Calculated properties

MgBr2 in R-3m by DFT-LDA -> V/N 25.0 Å3/atom
hexagonal BaO$_{6}$SnTe in P$\bar{6}$c2 by GGA-PBEsol -> incompressibility 90 GPa
orthorhombic Al$_{2}$IrPt in Cmmm by HSEsol -> density of states N(E) averaged over approximately E$_{F}$ ± 0.2 eV 0.176 states/eV per atom, average electron speed at the Fermi level 11.43 10⁵ m/s
rhombohedral Ag$_{2}$CaCl$_{6}$Ge in R3 by MACE-MPA-0 (machine-learned potential) -> V/N 26.1 Å3/atom
orthorhombic Mo$_{3}$NbTi$_{2}$ in Amm2 by r²SCAN -> density of states N(E) averaged over approximately E$_{F}$ ± 0.2 eV 1.184 states/eV per atom, intraband plasma frequency ω$_{p}$ (isotropic average) 5.994 eV, ⟨ρλ⟩ (orientational average) 6.456 10⁻¹⁶ Ω m²
orthorhombic S$_{2}$Si in Pnnm by r²SCAN -> theoretical direct gap E$_{g}$,dir 1.397 eV
Cu2ZnSnS4 in I-4, +3% uniaxial strain along [001] by HSE (remark: without LO-TO splitting) -> highest-frequency Γ mode without LO–TO splitting 352 cm^-1; vs measured: unstrained Cu2ZnSnS4 (I-4): highest zone-centre phonon 352 cm⁻¹ (single crystal, polarised Raman scattering)
black P in Cmce, -1.5% uniaxial strain along [100] by r2SCAN+D3(BJ) -> wavenumber of the lowest-lying optical phonon at the Brillouin zone centre (negative if imaginary) 135.8 cm^-1
orthorhombic CsF$_{5}$RbSb in Amm2, +1.6% biaxial strain in the (100) plane by DSH -> theoretical direct gap E$_{g}$,dir 8.647 eV
BaLa in P-3m1 by PET-OMat-S (machine-learned potential) -> wavenumber of the lowest-lying optical phonon at the Brillouin zone centre (negative if imaginary) 21.90 cm^-1
tetragonal LiNaS in P4$_{2}$/mmc by GGA-PBEsol -> V/N 19.6 Å3/atom
tetragonal Ir$_{3}$MgNb$_{2}$ in P4/mmm by GGA-PBEsol -> E$_{form}$ -0.47 eV per atom
AgAl5 in P-1 by HSE -> density of states N(E) averaged over approximately E$_{F}$ ± 0.2 eV 0.275 states/eV per atom
double perovskite Ba$_{2}$O$_{6}$WZn, +1.2% biaxial strain in the (110) plane by HSE06+BSE -> binding energy of the first direct exciton 0.915 eV, optical gap (lowest bright exciton) 4.155 eV, BSE refractive index at 589 nm 2.275
hexagonal B$_{2}$Mg by GGA-PBEsol -> ρ × λ parallel to the c axis 10.49 10⁻¹⁶ Ω m²
cubic GeNi$_{2}$Zn in Fm$\bar{3}$m by HSE (remark: doubtful: it includes the strain energy of another functional's geometry) -> E$_{form}$ -0.28 eV per atom
EuGe2-type BaSi$_{2}$, +1.8% shear strain between [0001] and [1-100] by r²SCAN -> avg. NN distance r$_{NN}$ 2.725 Å, minimum distance from Si to its nearest neighbors 2.439 Å, first-shell Si bond distance (max.) 2.449 Å
Ca2ICl3 in Cm by vdW-DF3-opt1 -> E$_{form}$ -2.46 eV per atom
tetragonal HfO$_{2}$ in P4$_{2}$/nmc, -1.2% biaxial strain in the (100) plane by SCAN+rVV10 -> energy relative to the unstrained structure 2.772 meV/atom, half-trace of the in-plane stress tensor (compression negative) -4.059 GPa
orthorhombic Cu$_{2}$GeS$_{2}$Se in Imm2, -1% biaxial strain in the (001) plane by HSE -> theoretical direct gap E$_{g}$,dir 0.806 eV, energy relative to the unstrained structure 1.155 meV/atom, half-trace of the in-plane stress tensor (compression negative) -0.943 GPa
rhombohedral MoO$_{6}$TiV$_{2}$ in R3, +2.4% biaxial strain in the (11-20) plane, other dimensions held by GGA-PBEsol (remark: doubtful) -> largest single-site spin moment (m$_{max}$) 1.318 Bohr magnetons, half-trace of the in-plane stress tensor (compression negative) 11.56 GPa
CdZn3O4 in Amm2 by r²SCAN -> mass per unit volume 5.721 g cm⁻³, avg. NN distance r$_{NN}$ 1.986 Å, unit-cell edge length a 3.316 Å, cell length b 7.860 Å, c-axis length 8.296 Å, Cd-site bond length averaged over the 4 nearest neighbours 2.176 Å
orthorhombic GeHfO$_{8}$Sn$_{2}$ in Cmm2 by r²SCAN (remark: without LO-TO splitting) -> highest-frequency Γ mode without LO–TO splitting 801 cm^-1
tetragonal CrMoNi$_{8}$ in P4/m by HSE -> longitudinal wave velocity of the polycrystalline aggregate 6.200 km s⁻¹, aggregate shear-wave velocity V$_{S}$ 3.103 km s⁻¹, Debye temperature (elastic) 468.1 K
orthorhombic AsCaPd$_{2}$Si in Fmm2 by PBEsol+DMFT -> long-time d-shell moment in the paramagnet (maximum over sites) 0.022 Bohr magnetons, max. instantaneous d moment 0.698 Bohr magnetons, quasiparticle mass renormalization 1.015
ScCdNi4 in F-43m by WC -> theoretical VBM–CBM gap 0.00 eV
4Hb-S$_{2}$Ta in P6$_{3}$/mmc by r2SCAN+D3(BJ) -> unit-cell edge length a 3.341 Å, c-axis length 23.77 Å, mass per unit volume 7.086 g cm⁻³, avg. NN distance r$_{NN}$ 2.464 Å, minimum distance from S to its nearest neighbors 2.459 Å, first-shell S bond distance (max.) 2.469 Å; vs measured: a = 3.332, c = 23.62 Å (4Hb); S2Ta (trigonal): density 7.1 g/cm³ (powder, pyknometric)
In$_{2}$Ni$_{3}$Se$_{2}$ shandite, -0.75% biaxial strain in the (11-20) plane by optB88-vdW -> density of states N(E) averaged over approximately E$_{F}$ ± 0.2 eV 0.550 states/eV per atom
tetragonal As$_{3}$BiCd$_{4}$K$_{2}$Na$_{2}$ in I4mm by DFT-LDA (remark: doubtful: it includes the strain energy of another functional's geometry) -> E$_{form}$ -0.33 eV per atom
HfZr2TiO8 in P-42m, -1% biaxial strain in the (100) plane by GGA-PBEsol -> energy relative to the unstrained structure 3.005 meV/atom, half-trace of the in-plane stress tensor (compression negative) -4.566 GPa
orthorhombic Ge$_{2}$MoNbSi$_{2}$ in Amm2 by HSE -> wavenumber of the lowest-lying optical phonon at the Brillouin zone centre (negative if imaginary) 150.1 cm^-1
monoclinic MoP$_{2}$ in C2/m, +1.5% biaxial strain in the (001) plane by WC -> density of states N(E) averaged over approximately E$_{F}$ ± 0.2 eV 0.268 states/eV per atom, energy relative to the unstrained structure 7.439 meV/atom, half-trace of the in-plane stress tensor (compression negative) 5.043 GPa